[rSCAN] zinc blende Si₀.₅Ge₀.₅ (space group F4̄3m), uniaxially strained by +1% along [001]: hole effective mass (harmonic mean over directions) = 0.160 m₀, ΔE vs. the undeformed cell = 0.801 meV/atom, uniaxial normal stress (compression negative) = 1.233 GPa
[GLLB-SC] Mg6 S5 Se1 (space group C2/m): hole effective mass (harmonic mean over directions) = 0.559 m₀
[optB88-vdW] Cd1 Cs1 Lu1 S3 (space group Cmcm): hole effective mass (harmonic mean over directions) = 0.627 m₀
[HSE06+D3(BJ)] C₉H₅N (space group P1̄), (010) plane strained biaxially by -1.5% (remark: doubtful): hole effective mass (harmonic mean over directions) = 3.095 m₀
[DFT-LDA] Mo1 Se2 (space group P6̄m2), under 2 GPa pressure: hole effective mass (harmonic mean over directions) = 0.996 m₀; vs measured: Mo1 Se2 (P63/mmc): hole mass 0.6 m_e (monolayer, 80 K, micro-ARPES)
[DFT-LDA] W2MoSe6 (space group P-6m2), +1.5% biaxial strain in the (0001) plane: hole effective mass (harmonic mean over directions) = 0.919 m₀
[DFT-LDA] layered hexagonal MgMoN₂: hole effective mass (harmonic mean over directions) = 0.396 m₀
[MS0] O8 Sc1 Se2 Tl1 (space group P3̄m1) (remark: doubtful): hole effective mass (harmonic mean over directions) = 3.309 m₀
[BLYP] Ba2 Cd1 O3 (space group Pnma) (remark: doubtful): hole effective mass (harmonic mean over directions) = 1.820 m₀
[LAK] Br1 I1 Sn1 (space group Pnma) (remark: doubtful): hole effective mass (harmonic mean over directions) = 0.607 m₀
[optPBE-vdW] Ba4Ta2O9 (space group P63/m), at 8 GPa: hole effective mass (harmonic mean over directions) = 2.476 m₀
[r²SCAN+D3(BJ)] C6H6Cl2N2O (space group P-1) (remark: doubtful): hole effective mass (harmonic mean over directions) = 2.852 m₀
[DFT (PBEsol)] ordered Sc₀.₆Ga₀.₄N (space group I4̄m2): hole effective mass (harmonic mean over directions) = 1.054 m₀
[r²SCAN-L] Ge2S3Se, sheet, on the lattice of Sn2S3Se: hole effective mass (harmonic mean over directions) = 0.376 m₀
[SOGGA] Cl5 Rb1 Zn2 (space group C2) (remark: doubtful): hole effective mass (harmonic mean over directions) = 1.604 m₀
[HSE06 hybrid DFT] Br5 Cl1 Cs2 Ge1 (space group I4mm) (remark: doubtful): hole effective mass (harmonic mean over directions) = 1.414 m₀
[r2SCAN meta-GGA] BaMgF4 (space group Cmcm), +3% uniaxial strain along [010], other dimensions held (remark: doubtful: two programs disagree under PBEsol): hole effective mass (harmonic mean over directions) = 7.400 m₀
[r2SCAN meta-GGA] F7 K3 Mg2 (space group I4/mmm), (001) plane strained biaxially by -3%: hole effective mass (harmonic mean over directions) = 3.413 m₀, ΔE vs. the undeformed cell = 13.29 meV/atom, mean in-plane stress (negative in compression) = -5.067 GPa
[HSEsol] C1 F3 Ge1 I3 (space group C2/m) (remark: doubtful): hole effective mass (harmonic mean over directions) = 1.737 m₀
[mBJ] As2 K2 Si1 (space group Ibam): hole effective mass (harmonic mean over directions) = 1.180 m₀
[r2SCAN meta-GGA] SiSn (space group I-4): hole effective mass (harmonic mean over directions) = 0.127 m₀, polycrystalline shear modulus in the Voigt-Reuss-Hill approximation = 42.50 GPa, polycrystalline Young's modulus (Hill) = 104.5 GPa, C11 = 112.9 GPa, C12 = 36.19 GPa
[DFT (PBEsol)] Br1 F3 K4 (space group Pmmm) (remark: doubtful): hole effective mass (harmonic mean over directions) = 1.385 m₀
[r2SCAN meta-GGA] SrCaTi4O10 (space group P1), -1% biaxial strain in the (100) plane (remark: doubtful): hole effective mass (harmonic mean over directions) = 3.374 m₀
[PBEsol+U+D3(BJ)-ATM] O12 U1 Y6 (space group R3̄) (remark: doubtful): hole effective mass (harmonic mean over directions) = 2.368 m₀
[r2SCAN meta-GGA] As4 Hg1 Mg1 Si2 (space group Aem2) (remark: doubtful): hole effective mass (harmonic mean over directions) = 0.216 m₀
[LDA+U] TiGeO4 (space group Cm): hole effective mass (harmonic mean over directions) = 4.441 m₀
[rev-vdW-DF2] Ag1 Ga1 P2 Se6 (space group P3̄1c) (remark: doubtful): hole effective mass (harmonic mean over directions) = 1.000 m₀
[SCAN+rVV10] P (space group R3̄m), under 6 GPa pressure: hole effective mass (harmonic mean over directions) = 0.573 m₀; vs measured: P (black phosphorus, Cmce) at ambient pressure: hole mass 0.166 m_e (single crystal, cyclotron mass, field perpendicular to bc plane, 10.4 meV, cyclotron resonance)
[r2SCAN meta-GGA] ordered Ga₀.₅Al₀.₅Sb (space group P3m1): hole effective mass (harmonic mean over directions) = 0.142 m₀
[vdW-DF3-opt2] Cu1 F1 S1 Sr1 (space group P4/nmm) (remark: doubtful): hole effective mass (harmonic mean over directions) = 0.888 m₀
[r2SCAN meta-GGA] Au1 I6 Na1 (space group P1̄) (remark: doubtful): hole effective mass (harmonic mean over directions) = 0.483 m₀
[mBEEF] Ga2Se3S2 (space group Cm): hole effective mass (harmonic mean over directions) = 0.404 m₀